crystal; symmetry; case; experiment; theory; remark; highest optical phonon frequency at Γ [cm-1]
Pt9MgAl2; P-3m1; on the lattice of Pt9Al2Ga; -; DFT-PBEsol; without LO-TO splitting; 298
Sc2AsN; P4/mmm; -; -; DFT-HSE06; without LO-TO splitting; 396
Cd2Zn2SeTe3; Cm; -; -; DFT-r2SCAN; without LO-TO splitting; 181
4H-germanium; -; (11-20) biaxial strain, ε = +2.4%; unstrained Ge (diamond cubic, Fd-3m): highest zone-centre phonon 300.5 cm⁻¹ (300 K, micro-Raman spectroscopy); DFT-PBEsol; without LO-TO splitting; 273
Sr2ScNbO6; Fm-3m; -; -; DFT-PBEsol; without LO-TO splitting; 852
GeBiTe2Se; C2; (001) biaxial strain, ε = -1%; -; HSE06+D3(BJ); without LO-TO splitting; 311
RuPt; P4/mmm; -; -; DFT (LDA); without LO-TO splitting; 216
Cs2SbOF5; I4mm; -; -; SevenNet-l3i5 (machine-learned potential); without LO-TO splitting; 774
BaIn4Bi2; C2/m; -; -; DFT-r2SCAN; without LO-TO splitting; 128
HfPd2Si2; I4/mmm; -; -; DFT-PBEsol; without LO-TO splitting; 551
Sr2MnSO6; Fm-3m; -; -; DFT-PBEsol; "not the ground state; without LO-TO splitting"; 676
ZnSiN2; I-42d; +2% biaxial strain in the (110) plane; -; PET-OMat-S (machine-learned potential); without LO-TO splitting; 830
Ag2ZnSiSSe3; Cm; (100) biaxial strain, ε = -0.8%; -; DFT-PBEsol; without LO-TO splitting; 463
RuPdP; F-43m; -; -; PET-OMAD-S (machine-learned potential); without LO-TO splitting; 338
LuCoH6; R-3m; +2.25% biaxial strain in the (0001) plane, other dimensions held; -; DFT-r2SCAN; without LO-TO splitting; 2050
anatase titania; I41/amd; -; highest zone-centre phonon 639 cm⁻¹ (anatase, powder, Raman); DFT-r2SCAN; without LO-TO splitting; 631
KNa2Au3SbP; R3m; (0001) biaxial strain, ε = -0.8%; -; PET-OMat-S (machine-learned potential); without LO-TO splitting; 317
TiNbRh2Pt2Zn2; C222; -; -; DFT-r2SCAN; without LO-TO splitting; 277
MgZn3Si4As8; P1; -; -; DFT-PBEsol; without LO-TO splitting; 406
Be3HgTe4; P-43m; (110) biaxial strain, ε = +3%; -; DFT (LDA); without LO-TO splitting; 472
Sn2Si3Ge3; Pm; -; -; GFN1-xTB (tight binding); without LO-TO splitting; 370
rhombohedral lanthanum gallate; R-3c; -; -; DFT-r2SCAN; without LO-TO splitting; 719
Zr2AgGa; Fm-3m; -; -; DFT-PBEsol; without LO-TO splitting; 190
Ta2Nb2S7Se; P3m1; -; -; r2SCAN+rVV10; without LO-TO splitting; 409
Ba4CuPdO6; C2/m; -; -; PET-OMat-S (machine-learned potential); without LO-TO splitting; 454
BiNO2F6; Cmmm; at 3 GPa; -; SevenNet-l3i5+D3(BJ) (machine-learned potential); without LO-TO splitting; 2516
SiP (silicon phosphide); C2/m; -; SiP (Cmc21): highest zone-centre phonon 554 cm⁻¹ (polarised Raman); rVV10; without LO-TO splitting; 526
LiPbCl3; Pm; -; -; DFT-r2SCAN; without LO-TO splitting; 353
ScZrRuPt; F-43m; +2% biaxial strain in the (001) plane, other dimensions held; -; PET-OMat-S (machine-learned potential); without LO-TO splitting; 227
KTaAs2; I-42d; -; -; DFT-PBEsol; without LO-TO splitting; 296
Pb3Ge2Sn; P3m1; -; -; DFT-PBEsol; without LO-TO splitting; 229
InGaS3; Cmc21; (010) biaxial strain, ε = -0.75%; -; PET-OMat-S+D3(BJ) (machine-learned potential); without LO-TO splitting; 382